First-principles data

(11-20)-oriented Hf4C2AsTe surface in P-6m2, 6.9 Å thick by HSE06 (remark: doubtful: it includes the strain energy of another functional's geometry) -> surface formation energy 2.01 J/m^2
2H-silver by r²SCAN+D3(BJ) -> volume 16.9 Å3/atom [observed: volume = 17.81 Å³/atom (diffraction)]